When double perovskite Ba2ScTaO6 (space group Fm-3m) is calculated with DFT-r2SCAN, the ρ_calc is 7.061 g/cm³, the average nearest-neighbor distance ⟨d_NN⟩ is 2.196 angstrom, the a is 8.248 angstrom and the mean Sc-site bond distance (CN = 6) is 2.123 angstrom. Measurements on it find a = 8.226 Å (powder, synchrotron X-ray diffraction).

When ordered Ta2W0.5Mo0.5Cu (space group Amm2) is calculated with DFT-r2SCAN, the ρ_calc is 14.76 g/cm³, the average nearest-neighbor distance ⟨d_NN⟩ is 2.736 angstrom, the a is 3.269 angstrom, the lattice parameter b is 6.088 angstrom, the c-axis lattice parameter is 12.79 angstrom and the mean Cu-site bond distance (CN = 8) is 2.743 angstrom.

When HfAs2 (space group P4/nmm) is calculated with DFT-r2SCAN, the ρ_calc is 9.631 g/cm³, the average nearest-neighbor distance ⟨d_NN⟩ is 2.746 angstrom, the a is 3.741 angstrom, the c-axis lattice parameter is 8.091 angstrom and the average first-shell bond length around the As site is 2.776 angstrom.

We ran DFT-r2SCAN on Hg2ZnSSe2 (space group Imm2) and found that its ρ_calc is 7.042 g/cm³, its average nearest-neighbor distance ⟨d_NN⟩ is 2.468 angstrom, its a is 4.133 angstrom, its lattice parameter b is 12.60 angstrom, its c-axis lattice parameter is 5.950 angstrom and its mean Hg-site bond distance (CN = 4) is 2.639 angstrom.

We ran DFT-r2SCAN on Mg2BeHg3Te6 (space group P3m1) and found that its ρ_calc is 6.005 g/cm³, its average nearest-neighbor distance ⟨d_NN⟩ is 2.730 angstrom, its a is 4.519 angstrom, its c-axis lattice parameter is 22.29 angstrom and its mean Hg-site bond distance (CN = 4) is 2.817 angstrom.

When RhNiCu2 (space group Pmm2) is calculated with DFT-r2SCAN, the ρ_calc is 10.02 g/cm³, the average nearest-neighbor distance ⟨d_NN⟩ is 2.521 angstrom, the a is 2.603 angstrom, the lattice parameter b is 3.553 angstrom, the c-axis lattice parameter is 5.175 angstrom and the mean Rh-site bond distance (CN = 12) is 2.578 angstrom.

When Co2MoSi3 (space group P-4m2) is calculated with DFT-r2SCAN, the ρ_calc is 6.182 g/cm³, the average nearest-neighbor distance ⟨d_NN⟩ is 2.349 angstrom, the a is 3.836 angstrom, the c-axis lattice parameter is 5.440 angstrom and the mean Mo-site bond distance (CN = 4) is 2.343 angstrom.

When ordered PbS0.75Te0.25 (space group Cmmm) is calculated with DFT-HSE06, the ρ_calc is 7.652 g/cm³, the average nearest-neighbor distance ⟨d_NN⟩ is 3.007 angstrom, the a is 8.642 angstrom, the lattice parameter b is 12.23 angstrom, the c-axis lattice parameter is 4.322 angstrom and the average bond length from S to its 6 closest atoms is 3.025 angstrom.

When Ge2HfN4 (space group R3m) is calculated with DFT-r2SCAN, the ρ_calc is 8.040 g/cm³, the average nearest-neighbor distance ⟨d_NN⟩ is 1.974 angstrom, the a is 6.010 angstrom, the c-axis lattice parameter is 15.05 angstrom and the average first-shell bond length around the Hf site is 2.098 angstrom.

When Hf2RuN3 (space group Immm) is calculated with DFT-r2SCAN, the ρ_calc is 12.45 g/cm³, the average nearest-neighbor distance ⟨d_NN⟩ is 2.211 angstrom, the a is 3.196 angstrom, the lattice parameter b is 4.500 angstrom, the c-axis lattice parameter is 9.274 angstrom and the mean Ru-site bond distance (CN = 6) is 2.248 angstrom.

We ran DFT-r2SCAN on ordered Ba0.25Sr0.5Ca0.25O (space group P4/mmm) and found that its ρ_calc is 4.911 g/cm³, its average nearest-neighbor distance ⟨d_NN⟩ is 2.601 angstrom, its a is 5.202 angstrom, its c-axis lattice parameter is 5.206 angstrom, its average bond length from Sr to its 6 closest atoms is 2.602 angstrom and its average bond length from Ca to its 6 closest atoms is 2.602 angstrom.

We ran DFT-r2SCAN on ScRhCuMg (space group F-43m) and found that its ρ_calc is 6.168 g/cm³, its average nearest-neighbor distance ⟨d_NN⟩ is 2.742 angstrom, its a is 6.332 angstrom and its mean Mg-site bond distance (CN = 8) is 2.742 angstrom.

We ran DFT-r2SCAN on La5YIn2N2 (space group I4/mmm) and found that its ρ_calc is 6.558 g/cm³, its average nearest-neighbor distance ⟨d_NN⟩ is 2.720 angstrom, its a is 7.250 angstrom, its c-axis lattice parameter is 10.03 angstrom and its mean Y-site bond distance (CN = 2) is 2.373 angstrom.

When full-Heusler HfCo2Ga is calculated with DFT-r2SCAN, the ρ_calc is 11.33 g/cm³, the average nearest-neighbor distance ⟨d_NN⟩ is 2.593 angstrom, the a is 5.987 angstrom and the mean Hf-site bond distance (CN = 8) is 2.593 angstrom. In experiments on it, a = 6.032 Å.

We ran DFT-r2SCAN on Ca2Y2AgAuSe2Te4 (space group Amm2) and found that its ρ_calc is 6.178 g/cm³, its average nearest-neighbor distance ⟨d_NN⟩ is 2.803 angstrom, its a is 10.78 angstrom, its lattice parameter b is 4.286 angstrom, its c-axis lattice parameter is 14.33 angstrom and its mean Ca-site bond distance (CN = 2) is 3.028 angstrom.

We ran DFT-r2SCAN on Ta7Pt (space group I4/mmm) and found that its ρ_calc is 17.33 g/cm³, its average nearest-neighbor distance ⟨d_NN⟩ is 2.809 angstrom, its a is 4.612 angstrom, its c-axis lattice parameter is 13.17 angstrom and its average first-shell bond length around the Ta site is 2.985 angstrom.

When AgCuSb (space group F-43m) ((001)-plane biaxial strain: -3%) is calculated with DFT-r2SCAN, the ρ_calc is 8.478 g/cm³, the average nearest-neighbor distance ⟨d_NN⟩ is 2.655 angstrom, the shortest Sb–neighbor distance in the first coordination shell is 2.655 angstrom, the maximum first-shell Sb–neighbour separation r_max is 2.655 angstrom and the out-of-plane strain ε_⊥ for the (001) orientation is 4.523 %.

When MgCuZn (space group Pm) is calculated with DFT-PBEsol, the ρ_calc is 5.786 g/cm³, the average nearest-neighbor distance ⟨d_NN⟩ is 2.574 angstrom, the a is 4.397 angstrom, the lattice parameter b is 3.052 angstrom, the c-axis lattice parameter is 6.871 angstrom and the β angle of the conventional unit cell is 107.5 °.

When ordered HgS0.4Se0.4Te0.2 (space group I-4m2) is calculated with DFT-r2SCAN, the ρ_calc is 7.693 g/cm³, the average nearest-neighbor distance ⟨d_NN⟩ is 2.647 angstrom, the a is 4.380 angstrom, the c-axis lattice parameter is 30.43 angstrom and the mean Hg-site bond distance (CN = 4) is 2.669 angstrom.

When Ti2VRh9 (space group P-3m1) is calculated with DFT-r2SCAN, the ρ_calc is 10.79 g/cm³, the average nearest-neighbor distance ⟨d_NN⟩ is 2.672 angstrom, the a is 5.380 angstrom, the c-axis lattice parameter is 6.589 angstrom, the average bond length from Ti to its 12 closest atoms is 2.696 angstrom and the average bond length from V to its 12 closest atoms is 2.678 angstrom.

When Ag2ZnO4 (space group I41/a) is calculated with DFT-r2SCAN, the ρ_calc is 7.083 g/cm³, the average nearest-neighbor distance ⟨d_NN⟩ is 2.008 angstrom, the a is 5.583 angstrom, the c-axis lattice parameter is 10.38 angstrom and the mean Zn-site bond distance (CN = 8) is 2.366 angstrom.

When HfV2TaC4 (space group Pmm2) is calculated with DFT-r2SCAN, the ρ_calc is 10.16 g/cm³, the average nearest-neighbor distance ⟨d_NN⟩ is 2.132 angstrom, the a is 3.082 angstrom, the lattice parameter b is 4.380 angstrom, the c-axis lattice parameter is 6.168 angstrom and the mean Hf-site bond distance (CN = 6) is 2.227 angstrom.

We ran DFT-r2SCAN on TaRh2Al3 (space group P4/mmm) and found that its ρ_calc is 9.047 g/cm³, its average nearest-neighbor distance ⟨d_NN⟩ is 2.611 angstrom, its a is 2.939 angstrom, its c-axis lattice parameter is 9.940 angstrom and its mean Ta-site bond distance (CN = 12) is 2.883 angstrom.

We ran DFT-r2SCAN on Na2MgSnTe4 (space group P2/m) and found that its ρ_calc is 4.878 g/cm³, its average nearest-neighbor distance ⟨d_NN⟩ is 3.012 angstrom, its a is 7.390 angstrom, its lattice parameter b is 4.249 angstrom, its c-axis lattice parameter is 7.953 angstrom and its β angle of the conventional unit cell is 107.5 °.